DFT results

| compound | space group | system | method | remark | result | lab value |
|---|---|---|---|---|---|---|
| TiVW | I4mm | - | GGA-PBEsol | - | lowest zone-center optical phonon frequency (negative if imaginary) 192.9 cm^-1 | - |
| Lu<sub>3</sub>Zn<sub>2</sub>Ga | P4/mmm | on the lattice of Y3Zn2Ga | optB88-vdW | - | D(E) averaged from about 0.2 eV below to about 0.2 eV above E<sub>F</sub> 0.773 states/eV per atom | - |
| Pb<sub>2</sub>CdS<sub>2</sub>Se | Cm | +1% biaxial strain in the (001) plane | r²SCAN | - | ε(0) 38.4 | - |
| AlPSiS | P3m1 | on the lattice of AlAsSiS | vdW-DF3-opt1 | - | computed energy gap 1.07 eV | - |
| Nb<sub>6</sub>PtAl | Pm-3 | - | r²SCAN | - | D(E) averaged from about 0.2 eV below to about 0.2 eV above E<sub>F</sub> 1.391 states/eV per atom | - |
| Pt6GaSb | Fm-3m | - | HSE | - | formation energy from the elements -0.46 eV per atom | - |
| HfVCS | P-6m2 | - | PBEsol+DMFT | - | maximum dynamically screened moment of a d shell in the paramagnetic state 0.347 Bohr magnetons; largest instantaneous d-shell moment m<sub>inst</sub> 1.857 Bohr magnetons; quasiparticle mass renormalization 1.331 | - |
| ScInCdAl | Pmmm | - | r²SCAN | without LO-TO splitting | highest-frequency Γ mode without LO–TO splitting 257 cm^-1 | - |
| orthorhombic ZnGeN2 | Pna21 | - | PBEsol+D3 | - | computed lowest direct bandgap 1.892 eV | band gap = 3.2 eV (powder, diffuse reflectance at room temperature) |
| PtPdRu₂O₈ | Immm | - | PBEsol+SOC | - | D(E) averaged from about 0.4 eV below to about 0.4 eV above E<sub>F</sub> 0.590 states/eV per atom | - |
| Heusler ScCo<sub>2</sub>Sn | - | - | r²SCAN | - | lowest zone-center optical phonon frequency (negative if imaginary) 184.2 cm^-1 | - |
| La<sub>3</sub>Tl<sub>2</sub> | Immm | - | rev-vdW-DF2 | - | D(E) averaged from about 0.4 eV below to about 0.4 eV above E<sub>F</sub> 1.105 states/eV per atom | - |
| quaternary Heusler CrFeCoGe | - | - | PET-OMat-S (machine-learned potential) | - | formation energy from the elements -0.07 eV per atom | - |
| Mg2CdZnS4 | P-42m | - | GGA-PBEsol | - | formation energy from the elements -1.05 eV per atom | - |
| ZrAuCuAl | F-43m | - | r²SCAN | - | density 9.453 g/cm^3; mean NN distance 2.785 angstrom; a-axis lattice constant 6.432 angstrom; average nearest-neighbor distance at the 8-coordinate Au site 2.785 angstrom | - |
| Cs<sub>2</sub>RuClBr<sub>5</sub> | I4mm | - | GGA-PBEsol | - | lowest zone-center optical phonon frequency (negative if imaginary) 39.43 cm^-1 | - |